Computed values

crystal  space group  system  observed  functional  remark  result
ZrOs2  P63/mmc  -  volume 16.57 Å³/atom (diffraction)  PET-MAD-S 1.6 (machine-learned potential)  -  volume 16.8 Å³ per atom
rhombohedral Ge3Si3N8  R3, rhombohedral  -  -  PET-OMAD-S (machine-learned potential)  -  bulk modulus 223 GPa
Pb2SnTiSe6  Pmm2  -  -  AM05  doubtful: it includes the strain energy of another functional's geometry  energy of formation -0.47 eV per atom
monoclinic Au7InO4  C2/m, monoclinic  +2% isotropic strain within the (100) plane  -  DFT (PBE)  -  energy relative to the unstrained cell 1.003 meV/atom; mean in-plane stress, positive in tension 0.455 GPa
orthorhombic In2TaScAs2  F222, orthorhombic  +0.75% isotropic strain within the (001) plane  -  DFT (PBEsol)  -  lattice constant a 5.359 Å; lattice constant b 9.187 Å; lattice constant c 9.302 Å; density 8.780 g/cm³; mean distance to the nearest neighbour 2.790 Å; shortest distance from As to its first shell of neighbours 2.791 Å
tetragonal MgAlCH  P4/mmm, tetragonal  -1.5% axial strain in the [110] direction  -  DFT (PBEsol)  -  lowest optical phonon at the zone centre (negative if imaginary) 184.0 cm⁻¹
hexagonal MoNbS4  P-6m2, hexagonal  -0.5% axial strain in the [1-100] direction  -  GFN1-xTB (tight binding)  -  density of states within about 0.2 eV of the Fermi level 0.739 states/eV per atom; energy relative to the unstrained cell 0.120 meV/atom; uniaxial stress, positive in tension -0.586 GPa
VHfTaSe6  P3m1  +3% biaxial strain in the (0001) plane  -  PBE+D3(BJ)  -  density of states within about 0.2 eV of the Fermi level 0.478 states/eV per atom; spin polarisation near the Fermi level 41.69 %; largest spin moment on one atom 1.282 μB; energy relative to the unstrained cell 15.25 meV/atom; mean in-plane stress, positive in tension 3.720 GPa
FePd  R-3m  at 3 GPa  FePd (disordered fcc, Fm-3m) at ambient pressure: saturation moment per atom 1.5 μB (298 K, atomically disordered)  DFT (PBEsol)  -  net moment 1.58 μB per atom
tetragonal AlScBi2O6  P4/mmm, tetragonal  at 16 GPa  -  DFT (r2SCAN)  -  mean electron mass 0.19 electron masses
rhombohedral Ni9Mo2Ti  R3m, rhombohedral  -1% axial strain in the [0001] direction  -  PET-OMat-S (machine-learned potential)  -  energy relative to the unstrained cell 0.998 meV/atom; uniaxial stress, positive in tension -2.690 GPa
Cd3BeS2Se2  P3m1  -  -  DFT (PBE)  -  volume 24.6 Å³ per atom
hexagonal Mo2SSe3  P-6m2, hexagonal  -  -  MS2  -  hole mass (harmonic mean over directions) 1.113 m_e
trigonal Mo4Se5Te3  P3m1, trigonal  +2.4% isotropic strain within the (0001) plane  -  PET-OMat-S+D3(BJ) (machine-learned potential)  -  volume 22.1 Å³ per atom
orthorhombic MgGeO2  Cmc21, orthorhombic  -  -  HSE06@PBE  -  calculated band gap 2.71 eV
rhombohedral Zn4CdAu2Pd  R-3m, rhombohedral  -  -  PET-OMat-S (machine-learned potential)  -  volume 16.2 Å³ per atom
orthorhombic TaGe  Cmmm, orthorhombic  -  -  DFT (PBE)  -  density of states within about 0.4 eV of the Fermi level 0.837 states/eV per atom
tetragonal GeSi9  I-4m2, tetragonal  -  -  DFT (PBE)  -  calculated band gap 0.51 eV
rock-salt PbSe  -  -  bulk modulus 48.5 GPa  GFN1-xTB (tight binding)  -  bulk modulus 97 GPa
monoclinic SnPSe3  C2/m, monoclinic  -  -  rev-vdW-DF2  doubtful: the gap is so narrow that the bands may be inverted  hole mass (harmonic mean over directions) 0.399 m_e
rock-salt GeSe  Fm-3m  -  GeSe (Pnma): volume 22.91 Å³/atom (diffraction)  r2SCAN+rVV10  -  volume 21.9 Å³ per atom
monoclinic NbTaCN  Cm, monoclinic  ordered Cm structure with 75% unlike-atom pairs  -  DFT (r2SCAN)  -  density of states within about 0.4 eV of the Fermi level 0.487 states/eV per atom
tetragonal AuPt  P4/mmm, tetragonal  -  -  PET-OMAD-S (machine-learned potential)  -  bulk modulus 218 GPa
MnSnCl6  R3  +2% biaxial strain in the (0001) plane  -  DFT (r2SCAN)  -  largest spin moment on one atom 4.414 μB
WP  P-6m2  -  WP (MnP-type, Pnma): density 12.3 g/cm³  DFT (PBEsol)  -  density 12.49 g/cm³; mean distance to the nearest neighbour 2.448 Å; lattice constant a 3.214 Å; lattice constant c 3.192 Å; mean distance from the W site to its 6 nearest neighbours 2.448 Å
Ge7Si  Cmm2  +2% biaxial strain in the (001) plane  -  DFT (r2SCAN)  -  longest distance from Ge to its first shell of neighbours 2.514 Å; strain normal to the (001) plane -0.712 %
wurtzite CuCl  P63mc  -  CuCl (F-43m): highest zone-centre phonon 173 cm⁻¹ (single crystal, 80 K, Raman)  PBE+D3  without LO-TO splitting  top optical phonon 268 cm⁻¹
hexagonal MnScSi  P-62m, hexagonal  spin polarization neglected  -  DFT (PBEsol)  doubtful  density of states within about 0.4 eV of the Fermi level 1.073 states/eV per atom
LaYV2O6  Pmn21  -  -  DFT (PBEsol)  -  energy of formation -3.04 eV per atom
monoclinic AlIn3N4  Pm, monoclinic  -  -  PET-OMAD-S (machine-learned potential)  -  volume 14.1 Å³ per atom
orthorhombic Al2MoB2  Imm2, orthorhombic  -  -  DFT (PBEsol)  -  energy of formation 0.02 eV per atom
PbSb2O6-type CaSb2O6  P-31m  -  volume 13.27 Å³/atom (294 K, diffraction)  DFT (PBEsol)  -  volume 13.5 Å³ per atom